C6H24B2CrN2 (C2/c): calculated and measured properties

Volume: calculated: r2SCAN+rVV10 7.88 Å³/atom | lab: 8.41 Å³/atom (diffraction)